| Crystal | Symmetry | Case | experiment | Functional | Remark | Result |
|---|---|---|---|---|---|---|
| orthorhombic CsO (cesium peroxide) | Cmce, No. 64 | +2.25% uniaxial deformation along [010] | unstrained CsO (Immm): volume 26.11 Å³/atom (diffraction) | DFT (PBEsol) | - | mean atomic volume 25.4 Å³ per atom |
| trigonal Sn₂TiBa₃O₉ | P3̄m1, No. 164 | - | - | r2SCAN+D3(BJ)-ATM | doubtful | harmonic average of the effective mass of holes over crystal directions 1.107 m_e |
| tetragonal PdPt₂Ir | P4/mmm, No. 123 | - | - | PET-OMat-S (machine-learned potential) | without LO-TO splitting | highest Γ-point phonon frequency 189 cm-1 |
| trigonal TiPbS₂Se₂ | P3m1, No. 156 | - | - | r2SCAN+rVV10 | - | crystallographic density Dx 5.612 g/cm³; avg. NN distance rNN 2.600 Å; cell length a 3.688 Å; unit-cell parameter c 23.97 Å; ⟨d⟩ from the Pb site to its 6 NNs 2.707 Å |
| AgReO4 | I-4 | - | - | DD-r2SCANH | - | calculated smallest valence-to-conduction band gap at the same k-point 6.210 eV |
| alpha-quartz silica | P3₂21, No. 154 | [11̄00]–[0001] shear strain: +2.25% | - | hybrid DFT (HSE06) | - | min. optical phonon freq. at Γ (imag. as negative) 116.6 cm-1 |
| In3SbTe2 | Immm | on the lattice of Sc3SbTe2 | - | DFT (PBEsol) | - | calculated bandgap 0.00 eV |
| cubic Lu₂SrS₄ | Fd3̄m, No. 227 | - | - | DFT (PBEsol) | - | calculated bandgap 2.43 eV |
| monoclinic Cd₂ZnRh₆Ba₃ | C2/m, No. 12 | - | - | DFT (PBEsol) | doubtful: it relaxed to a cell whose proportions differ from the given one's by over 8% | formation enthalpy -0.16 eV/atom |
| trigonal ordered Mg₀.₅Zn₀.₅MoN₂ | P3̄m1, No. 164 | - | - | optB88-vdW | - | harmonic average of the effective mass of holes over crystal directions 0.694 m_e |
| tetragonal FeLaGe | I4₁md, No. 109 | - | - | r2SCAN+SOC | not the ground state | N(E) within ~0.2 eV of EF 0.643 states/eV per atom; largest local magnetic moment (spin contribution) 2.894 μ_B; largest magnitude of the atomic orbital moment μL 0.067 μ_B |
| Ba3SrMg2P4 | Cm | - | - | DFT (PBEsol) | - | formation enthalpy -1.05 eV/atom |
| cubic Na₃TeF | Pm3̄m, No. 221 | +3.6% uniaxial deformation along [111] | - | DFT (r2SCAN) | - | min. optical phonon freq. at Γ (imag. as negative) 93.96 cm-1; average electronic part of the relative permittivity 3.700; long-wavelength refractive index n∞ averaged over polarisation directions 1.923; linear birefringence (e-ray index minus o-ray index) 0.027 |
| tetragonal PtTiZr₂ | P4/mmm, No. 123 | - | - | hybrid DFT (HSE06) | - | calculated bandgap 0.00 eV |
| tetragonal PtMnO₄ | I4₁md, No. 109 | - | - | DFT (r2SCAN) | - | formation enthalpy -1.30 eV/atom |
| MgCd3S2Se2 | R3m | +2% biaxial strain in the (0001) plane, other dimensions held | - | r2SCAN+SOC | - | E_strain 8.709 meV/atom; average of the two in-plane principal stresses (tension taken as positive) 3.179 GPa |